Experimentally, Mn2O3 (phase not stated) has a formation enthalpy of -959.8 kJ/mol (298 K).
Q: What does r²SCAN+U give for manganese(III) oxide (space group Fdd2, No. 43)?
A: The heat of formation is -1.95 eV atom⁻¹.

Task: estimate the PBEsol, harmonic result for KAuTe2 (space group P4/mbm, No. 127) (element: K).
Answer: PBEsol frequency of the lowest zone-center optical mode (imaginary given as negative) 17 cm-1, GGA-PBEsol frequency of the top Gamma-point phonon excluding the LO shift 183 cm-1, lowest cell-doubling zone-boundary phonon frequency from PBEsol (imaginary frequencies given as negative) 17 cm-1, largest imaginary phonon frequency from PBEsol (shown as negative, 0 if none) 0 cm-1, highest phonon frequency calculated with PBEsol 189 cm-1 and mean vibrational frequency calculated with the PBEsol functional 96 cm-1

Q: What does r2SCAN give for ordered Mg0.5Cd0.5Pd (space group I4/mmm, No. 139)?
A: The volumetric mass density is 8.89 g cm⁻³, the E_coh per atom is 3.34 eV atom⁻¹ and the DOS(EF) is 0.23 per eV per atom.

Experimentally, Rb4OBr2 (I4/mmm) has a volume of 36.52 Å³/atom (diffraction).
Q: What does r²SCAN+rVV10 give for Rb4OBr2 (space group I4/mmm, No. 139)?
A: The V/N is 35.4 Å³ per atom.

Task: estimate the HSE06+D3 result for CsAuO2 (space group Cmcm, No. 63).
Answer: heat of formation -0.72 eV atom⁻¹

Q: What does HSE06 give for CsZnAlSe3 (space group P2221, No. 17)?
A: The calculated smallest direct band-gap energy Eg,dir is 2.80 eV.

Task: estimate the r²SCAN+U result for Ni6MoO8 (space group Fm-3m, No. 225).
Answer: volumetric mass density 6.38 g cm⁻³ and energy above the convex hull of competing phases 110 meV/atom

Q: What does r2SCAN give for AgAl5Se8 (space group P-42m, No. 111)?
A: The volumetric mass density is 4.14 g cm⁻³, the energy above the convex hull of competing phases is 11 meV/atom and the E_coh per atom is 3.85 eV atom⁻¹.

Task: estimate the HSEsol result for AgAuS (space group Cmcm, No. 63).
Answer: heat of formation -0.10 eV atom⁻¹

In experiments on LiOH (tetragonal, P4/nmm), the formation enthalpy is -487.2 kJ/mol (298 K).
Task: estimate the r2SCAN result for LiOH (space group P1).
Answer: heat of formation -1.61 eV atom⁻¹

Task: estimate the r2SCAN result for Mn2ScSbO6 (space group R3, No. 146).
Answer: heat of formation -2.31 eV atom⁻¹

Q: What does r2SCAN give for NBBF (space group P321, No. 150)?
A: The heat of formation is -2.94 eV atom⁻¹.

Q: What does PBE give for Mn4O3(OH)3Br2 (space group R3m, No. 160)?
A: The V/N is 13.1 Å³ per atom.

Q: What does r2SCAN give for W2FeB2 (space group P4/mbm, No. 127)?
A: The V/N is 10.5 Å³ per atom.

Q: What does r2SCAN give for Ba2Mg3PtZn4 (space group Pmm2, No. 25)?
A: The heat of formation is -0.32 eV atom⁻¹.

Task: estimate the PBE result for Tl2Lu2CdTe5 (space group P3m1, No. 156).
Answer: volumetric mass density 7.21 g cm⁻³, energy above the convex hull of competing phases 16 meV/atom and E_coh per atom 3.39 eV atom⁻¹

Q: What does HSE06 give for Li5SrBeN3 (space group C2/m, No. 12)?
A: The calculated smallest direct band-gap energy Eg,dir is 1.88 eV.

Task: estimate the PBEsol result for K2As4O7 (space group C2, No. 5).
Answer: V/N 18.8 Å³ per atom

Task: estimate the r²SCAN+rVV10 result for stannite-type copper zinc germanium sulfide.
Answer: magnetization M 0.00 μB per atom

Q: What does r2SCAN give for HfNiB2 (space group Pnma, No. 62) (remark: the magnetic order is undecided)?
A: The magnetization M is 0.06 μB per atom.

Task: estimate the r²SCAN+U result for Fe2GaMoO6 (space group R3, No. 146).
Answer: V/N 10.5 Å³ per atom

Task: estimate the r2SCAN result for LiReO4 (space group I41/a).
Answer: calculated smallest direct band-gap energy Eg,dir 4.15 eV

Q: What does HSE06 give for thallium(I) hydroxide (space group P21, No. 4)?
A: The calculated energy gap is 2.03 eV.

Task: estimate the r²SCAN+U result for MgNi2O5 (space group P-1, No. 2).
Answer: heat of formation -1.29 eV atom⁻¹

Task: estimate the HSE06 result for bismuth indate (space group Pnma, No. 62).
Answer: magnetization M 0.00 μB per atom

Q: What does PBE give for Mg2RhAg (space group Fm-3m, No. 225)?
A: The V/N is 16.6 Å³ per atom.

Q: What does r2SCAN give for CsReN2S (space group Pbcm)?
A: The heat of formation is -0.50 eV atom⁻¹.

Task: estimate the r²SCAN+U result for Ba4Fe3O7 (space group Imm2, No. 44).
Answer: magnetization M 0.00 μB per atom

Task: estimate the r²SCAN+rVV10 result for Rb9Cr2P4H5 (space group C2/m, No. 12).
Answer: energy above the convex hull of competing phases 48 meV/atom

As measured, AuBr (phase not stated) has a formation enthalpy of -3.4 kcal/mol, or -0.0737 eV/atom (298 K).
Q: What does r²SCAN+rVV10 give for I-gold(I) bromide?
A: The heat of formation is -0.08 eV atom⁻¹.

Task: estimate the r²SCAN+U, with faces that a learned potential relaxed and DFT didn't result for CoHfF6 (space group R-3, No. 148).
Answer: E_form of a 5 nm particle from MLFF-relaxed slabs not re-relaxed in DFT -3.368 eV atom⁻¹

Task: estimate the r²SCAN+rVV10 result for NbKrIBr4 (space group P-1).
Answer: V/N 34.1 Å³ per atom